Calculated properties

formula & symmetry & theory & volume [Å³ per atom] & observed \\
\hline
SrPd₂AuZn₂ & Cmmm & r2SCAN & 18.7 & - \\
CsSn & C2/c & r2SCAN & 49.4 & CsSn (I41/acd): volume = 45.51 Å³/atom (295 K, diffraction) \\
Nb₃TeSe₂Cl₃ & Cm & r2SCAN+rVV10 & 22.1 & - \\
K₂AuAlAs₂ & Ibam & r2SCAN & 24.8 & - \\
Eu₂GdTaO₆ & P2₁/c & PBE & 14.4 & - \\
double perovskite Cs₂AgInBr₆ & - & r2SCAN & 33.9 & - \\
Ba2CuO3 & Immm & r2SCAN+rVV10 & 16.8 & - \\
Na₇CuF₉ & P1 & r2SCAN & 12.8 & - \\
Mn₅Ir₄Pd & P4/mmm & PBE & 13.6 & - \\
CsCrBrCl₂ & P4/mbm & r2SCAN+U+rVV10 & 27.5 & - \\
TaNSe & P3m1 & r2SCAN+rVV10 & 17.6 & - \\
rock-salt LaN & Fm3̄m & r2SCAN & 18.7 & volume = 18.62 Å³/atom (diffraction) \\